At the PET-OMAD-S+D3(BJ) (machine-learned potential) level, Y3AlO6 (R3) (at 9 GPa) shows a volume of 11.5 Å³ per atom.
According to PBEsol, hexagonal V5Ni (No. 194) has a volume of 12.8 Å³ per atom.
According to PET-OMat-S (machine-learned potential), Co2PtCu8 (C2/m) has a volume of 12.1 Å³ per atom.
According to LDA, orthorhombic carbon dioxide (CO2) (No. 60) has a volume of 12.5 Å³ per atom. Measurements on CO2 (Pa-3) find a volume of 14.82 Å³/atom (150 K, diffraction).
According to PBEsol, monoclinic SrTeF6 (No. 12) has a volume of 22.6 Å³ per atom.
According to PBEsol, tetragonal Pt5Li4 (No. 139) has a volume of 14.2 Å³ per atom.
According to PBEsol, hexagonal Hf3IrPdIn3 (No. 174) has a volume of 19.5 Å³ per atom.
At the SG4 level, tetragonal SrIr2P2 (No. 139) (+3% uniaxial strain parallel to [110]) shows a volume of 18.3 Å³ per atom.
According to PET-OMat-S (machine-learned potential), tetragonal CaTiIrAl (No. 129) has a volume of 17.5 Å³ per atom.
According to PBEsol, NaCl-type gallium(III) antimonide has a volume of 23.1 Å³ per atom.
According to PET-OMat-S (machine-learned potential), SrCa3Au4 (P3m1) has a volume of 30.8 Å³ per atom.
At the PBEsol level, FeAu3C6N6 (P-31m) shows a volume of 15.6 Å³ per atom.
At the PBEsol level, Zn3Cd3SSe5 (P3m1) shows a volume of 24.7 Å³ per atom.
According to SOGGA, tetragonal BaCdPt (No. 129) has a volume of 25.7 Å³ per atom.
According to CHGNet 0.3.0 (machine-learned potential), hexagonal zirconium digermanide (ZrGe2) (No. 180) has a volume of 18.8 Å³ per atom. In experiments on ZrGe2 (Cmcm), the volume is 17.78 Å³/atom (diffraction).
At the r²SCAN+D3(BJ) level, orthorhombic H5PCl2 (No. 44) shows a volume of 18.1 Å³ per atom.